Calculated properties

compound  symmetry  case  theory  result  experiment
VCr2  I4/mmm  (102) surface  r2SCAN  work function 4.17 eV  -
orthorhombic Sb(BF4)F4  Cmcm, No. 63  -  rev-vdW-DF2  density 3.33 g/cm³; energy above competing phases 33 meV/atom  -
tetragonal titanium platinum aluminum antimonide Ti2Pt2AlSb  P-4m2, No. 115  -  r2SCAN  volume 18.8 Å³/atom  -
orthorhombic Pt-Cu-Ga compound Pt3Cu2Ga2  Ibam, No. 72  -  r2SCAN  density 13.93 g/cm³; energy above competing phases 72 meV/atom; cohesive energy 4.79 eV/atom; states at Fermi level 0.34 per eV per atom  -
rhombohedral Ir3Se6Br2  R-3, No. 148  -  r2SCAN  formation energy -0.18 eV/atom  -
tetragonal barium hafnium tin oxide Ba2HfSnO6  P4/mmm, No. 123  -  r2SCAN  bulk modulus 165 GPa  -
rhombohedral ordered Na0.125Li1.875O  R3m, No. 160  -  r2SCAN  formation energy -1.92 eV/atom  -
hexagonal Ba4Ca8H21F3  P-62m, No. 189  -  r2SCAN  formation energy -1.05 eV/atom  -
hexagonal rubidium scandium telluride RbScTe2  P63/mmc, No. 194  -  r2SCAN+rVV10  volume 33.8 Å³/atom  -
tetragonal potassium magnesium phosphide KMgP  P4/nmm, No. 129  -  r2SCAN  bulk modulus 33 GPa  -
cubic zirconium ruthenium aluminum carbide ZrRu6AlC2  Fm-3m, No. 225  -  HSE06  formation energy -0.36 eV/atom  -
rhombohedral ordered Ba0.5Ca0.5Te  R-3m, No. 166  -  HSE06  theoretical least direct gap 2.94 eV; theoretical band gap with spin-orbit coupling 1.88 eV  -
ReB2-type MnB2  P63/mmc  -  r2SCAN  largest atomic moment 0.62 μB; magnetisation 0.00 T; size of the spin polarisation at Fermi level 0.00 %  MnB2 (AlB2 type, P6/mmm): saturation moment per atom = 0.0833 μB (bulk magnetic measurements); MnB2 (P6/mmm): ordered moment = 2.6 μB (powder, for Mn, neutron diffraction)
Ca3B2N4  Pm-3m  -  r2SCAN  formation energy -1.33 eV/atom  Ca3B2N4 (phase not stated): formation enthalpy = -1062.1 kJ/mol, or -1.2231 eV/atom (298 K, oxide melt solution calorimetry)
Ti5B6  Cmmm  dilute Cu solute  PBEsol  heat of solution of Cu 1.80 eV; heat of solution of Cu at saturation 1.95 eV; change of volume by one atom of Cu 8.5 Å³; excess of the heat at saturation over that from the element 0.15 eV  -
chalcopyrite copper gallium disulfide  -  hydrogen interstitial defect (H_{i})  r2SCAN+rVV10, against HSE06's band edges  defect's donor level, below the conduction-band bottom 0.98 eV; defect's acceptor level, above the valence-band top 1.22 eV; defect's deepest level, from the nearer band edge 0.98 eV  -